Simulation summary

[BLYP] orthorhombic CuFe2S3: K0 = 56 GPa [experiment: bulk modulus = 55 GPa (orthorhombic cubanite, single crystal, 300 K, single-crystal XRD compression)]
[LAK] CsH2PO4 (P21/m): E_form = -1.97 eV/atom [experiment: formation enthalpy = -2.027 eV/atom (298 K)]